Simulation summary

| Formula | Symmetry | Case | Theory | Result | measured |
|---|---|---|---|---|---|
| Si2CN4 | Aea2 | - | HISS | calculated widest gap near the Fermi level 6.470 eV; calculated gap between filled and empty levels 6.470 eV | - |
| tetragonal TlNa2PO4 | I-42m, No. 121 | O-site S, site fraction 1/16 | HSE06 hybrid DFT | calculated widest gap near the Fermi level 4.181 eV; calculated gap between filled and empty levels 4.181 eV | - |
| tetragonal GaZn2CuTe4 | I-42m, No. 121 | Te-site Se, site fraction 1/20 | SG4 | calculated widest gap near the Fermi level 0.652 eV; calculated gap between filled and empty levels 0.652 eV | - |
| orthorhombic SeO2 (selenium(IV) oxide) | P212121, No. 19 | O-site Cl (1-fold site), site fraction 1/16 | HISS | calculated widest gap near the Fermi level 3.030 eV; calculated gap between filled and empty levels 3.030 eV; net spin moment of the cell 1 μB; largest spin moment on one atom 0.239 μB | - |
| hexagonal GaYO3 | P63cm, No. 185 | Ga-site Sb, site fraction 1/6 | HSE06 hybrid DFT | calculated widest gap near the Fermi level 3.167 eV; calculated gap between filled and empty levels 3.167 eV | - |
| SrCuBiS3 | Cmcm | neutral Bi vacancy, 36-atom cell | DD-r²SCANH | calculated widest gap near the Fermi level 1.546 eV; calculated gap between filled and empty levels 0.557 eV; net spin moment of the cell 3 μB; largest spin moment on one atom 0.332 μB | - |
| monoclinic BiNa2SbO4 | C2, No. 5 | - | r2SCAN meta-GGA | calculated widest gap near the Fermi level 1.526 eV; calculated gap between filled and empty levels 1.526 eV | - |
| Cu2InGaTe4 | I-42m | Al substituting for In, 1 in 4 | HSE06 hybrid DFT | calculated widest gap near the Fermi level 0.804 eV; calculated gap between filled and empty levels 0.804 eV | Cu2InGaTe4 (alloy, I-42d): band gap = 1.27 eV (film, optical absorption) |